How well do first-principles methods describe MnH10C8O12 (P-1)?

Volume: calculated: r2SCAN+U+rVV10 9.2 Å³/atom | measured: 9.78 Å³/atom (298 K, diffraction)